DFT results

crystal & space group & case & method & remark & result & lab value \\
\hline
trigonal Ti2HfCN2 & P-3m1 & Zr replacing Hf (Zr_Hf), site fraction 1/4 & PBEsol & - & density of states within about 0.4 eV of the Fermi level 0.328 states/eV per atom & - \\
triclinic Li2Al2SiGe3O12 & P1 & - & rigid-ion Morse (force field) & - & transverse speed of sound in a polycrystal 3.604 km/s; elastic Debye temperature 545.3 K & - \\
rhombohedral In4Ga4As4Bi3Sb & R3m & - & r2SCAN+D3(BJ)-ATM & - & calculated band gap 0.0 eV & - \\
tetragonal SiSe2 & I-42d & (110) surface plane, 6.0 Å slab & r²SCAN & doubtful: it includes the strain energy of another functional's geometry & surface energy 0.5 J/m2 & - \\
tetragonal SrFePdGe2 & I-4m2 & (100) surface plane, 4.2 Å slab & MACE-MPA-0 (machine-learned potential) & - & surface energy 1.0 J/m2 & - \\
SnWS4 & - & sheet & PBEsol & - & work function 5.8 eV & - \\
Bi2S3 & - & two-dimensional crystal & PBEsol & - & electron affinity 4.5 eV & - \\
tetragonal MoNi & P4/mmm & - & PBEsol & - & density of states within about 0.2 eV of the Fermi level 1.045 states/eV per atom; mean Fermi velocity 3.982 10⁵ m/s; shear modulus (Hill average) 101.6 GPa; Young's modulus (Hill average) 269.9 GPa; elastic constant C11 462.6 GPa; elastic constant C12 113.5 GPa & - \\
hexagonal ScZnSi & P-6m2 & neutral Zn self-interstitial (Zn_i), 36-atom host supercell, chemical potentials taken from the elemental phases & PBE & doubtful & defect formation energy 1.8 eV & - \\
rhombohedral LiNbO3 & R3c & - & vdW-DF-cx & - & calculated band gap 3.4 eV & band gap 4.19 eV (ultraviolet reflectivity) \\
rhombohedral B2CSe & R3m & two-dimensional crystal, 1 monolayer & PBE & - & mean electron mass 0.44 m_e & - \\
ZrSn2S6 & - & sheet & HSE03 & - & calculated widest gap near the Fermi level 1.645 eV; calculated gap between filled and empty levels 1.645 eV & - \\
monoclinic Ge2N2O & Cc & - & PBE & doubtful: it includes the strain energy of another functional's geometry & energy of formation -0.4 eV/atom & - \\
trigonal ZrSn2S5Se & P3m1 & As replacing Se (As_Se), site fraction 1/4 & PBE0 & doubtful & calculated widest gap near the Fermi level 0.255 eV; net spin moment of the cell 1 μB; largest spin moment on one atom 0.260 μB & - \\
In3AlO6 & R3 & neutral Al interstitial, 40-atom cell, from the pure elements & PBEsol & - & defect formation energy 1.5 eV & - \\
face-centered cubic Au & - & (001) surface plane, 12.2 Å slab & RPBE & doubtful: it includes the strain energy of another functional's geometry & surface energy 0.5 J/m2 & Au (fcc, Fm-3m): mean surface energy 1.4 J/m² (solid surface tension) \\
rock-salt SrTe & Fm-3m & (110) surface, 11.9 Å film & LAK & doubtful: it includes the strain energy of another functional's geometry & surface energy 0.7 J/m2 & - \\
cubic NbC & - & B replacing C (B_C), site fraction 1/16 & PBEsol & - & substitution energy 0.2 eV & - \\
LiScS2 & R-3m & Cl substituting for S, 1 in 14 & MACE-MPA-0 (machine-learned potential) & - & substitution energy -0.4 eV & - \\
hexagonal TiNiCd & P-62m & neutral Ti-site vacancy (V_Ti), 27-site supercell & PBEsol & - & density of states within about 0.4 eV of the Fermi level 0.985 states/eV per atom; spin polarisation near the Fermi level 0.48 %; net spin moment of the cell 0.117 μB; largest spin moment on one atom 0.051 μB & - \\
Ti3Se4 & P63/m & neutral Ti vacancy, 28-atom cell & r²SCAN & - & density of states within about 0.4 eV of the Fermi level 0.594 states/eV per atom & - \\
monoclinic WMoS2Se2 & Cm & two-dimensional crystal, 2 ML & PBE+D3(BJ) & - & calculated band gap 1.1 eV & WMoS2Se2 (alloy, P63/mmc): optical gap 1.74 eV (nanostructure, UV-Vis absorbance) \\
BiSbSeTe2 & P2/m & - & PET-OMAD-S+D3(BJ) (machine-learned potential) & - & shear modulus (Hill average) 20.89 GPa; Young's modulus (Hill average) 54.34 GPa; Poisson's ratio (Hill average) 0.301 & - \\
orthorhombic PdPtS2 & Pmm2 & (110) surface plane, 12.1 Å slab & PBEsol & - & electron affinity 5.2 eV & - \\
orthorhombic SiO2 & Pna21 & - & PBEsol & - & lattice constant a 5.091 Å; lattice constant b 7.037 Å; lattice constant c 5.038 Å; density 2.211 g/cm³; mean distance to the nearest neighbour 1.620 Å; shortest distance between two atoms 1.620 Å & SiO2 (phase not stated): density 2.65 g/cm³ (crystalline) \\
beta-brass (CuZn) & Pm-3m & (110) surface, 6.3 Å film & LDA & doubtful & density of states within about 0.2 eV of the Fermi level 0.307 states/eV per atom & - \\
orthorhombic VWC & Pmn21 & (100) surface plane, 4.4 Å slab & PBE & - & work function 4.2 eV & - \\
trigonal Ga2AlP2As & P3m1 & neutral As-site vacancy (V_As), 24-atom host supercell, chemical potentials taken from the elemental phases & SevenNet-l3i5 (machine-learned potential) & - & defect formation energy 3.4 eV & - \\
tetragonal ordered Hf0.5Ti0.5O2 & I-4m2 & vanadium replacing Ti, site fraction 1/5 & PBE & - & net spin moment of the cell 1 μB; largest spin moment on one atom 0.899 μB & - \\
hexagonal ordered Si0.5Ge0.5 & P63/mmc & - & HSE06@PBE & - & calculated widest gap near the Fermi level 0.972 eV; calculated gap between filled and empty levels 0.972 eV & Si0.5Ge0.5 (alloy, amorphous): optical gap 1.45 eV (film, hydrogenated a-Si,Ge:H, about 50 at.% Ge, glow discharge, Tauc plot) \\
BaH2 & Pnma & (001) surface, 11.6 Å film & PBEsol & - & ionization energy 3.6 eV & - \\
α-MoTe2 & - & two-dimensional crystal, 2 ML & PBEsol & doubtful & hole mass (harmonic mean over directions) 8.450 m_e & - \\